| formula | space group | system | measured | functional | remark | result |
|---|---|---|---|---|---|---|
| SrAu4Sb | F-43m | - | - | DFT-r2SCAN | - | DOS within ~0.2 eV of EF 0.354 states/eV per atom; G_VRH 19.56 GPa; Young's modulus E in the Hill approximation 54.95 GPa; stiffness matrix element C11 121.0 GPa; stiffness matrix element C12 83.36 GPa; stiffness matrix element C44 20.07 GPa |
| MgGeZn2S4 | Pmm2 | - | - | MACE-MPA-0 (machine-learned potential) | - | G_VRH 12.50 GPa; Young's modulus E in the Hill approximation 33.52 GPa; maximum phonon frequency at Γ (simulation cell) 351.7 cm-1; Poisson's ratio (Voigt–Reuss–Hill average) 0.340; longitudinal sound speed in the polycrystalline material 4.207 km/s; aggregate shear-wave velocity VS 2.069 km/s |
| ZnAlB4 | P6/mmm | - | - | MACE-MPA-0 (machine-learned potential) | - | formation energy per atom 0.1 eV/atom |
| CdHg2Zn2Se5 | R3m | +2.4% biaxial strain in the (0001) plane | - | r2SCAN+D4 | - | cell volume per atom 27 Å^3/atom |
| WVS3Se | P3m1 | +1% equibiaxial strain in (0001) | - | r2SCAN+D3(BJ) | - | cell parameter a 3.237 Å; lattice constant c 12.28 Å; theoretical density 6.109 g/cm^3; average nearest-neighbor distance 2.409 Å; shortest V nearest-neighbour distance 2.370 Å; longest V–X distance (X = first-shell neighbor) 2.373 Å |
| ZrNb3C2N2 | P4/mmm | - | - | DFT-HSE06 | - | DOS within ~0.2 eV of EF 0.351 states/eV per atom |
| CdZn4Se4Te | R3m | - | - | CHGNet 0.3.0 (machine-learned potential) | - | cell volume per atom 26 Å^3/atom |
| In4GaAs4Sb | I-4m2 | +1.5% biaxial strain in the (001) plane | - | DFT-PBEsol | without LO-TO splitting | highest Γ-point phonon frequency 227 cm-1 |
| SrPtO3 | P6_3mc | - | - | DFT-PBEsol | - | stiffness matrix element C44 -1.61 GPa |
| Ge2SnS2Te | P3m1 | - | - | DFT-r2SCAN | doubtful: it relaxed to a cell whose proportions differ from the given one's by over 8% | lowest zone-center optical phonon frequency (negative if imaginary) 47.19 cm-1 |
| SrB2Se4 | Cccm | - | - | DFT-PBEsol | - | compression modulus 40 GPa |
| ZrTiSe4 | P2/m | +1.5% biaxial strain in the (100) plane | unstrained ZrTiSe4 (P2/m): volume 23.13 Å³/atom (diffraction) | HSE06+D3(BJ) | - | cell volume per atom 23 Å^3/atom |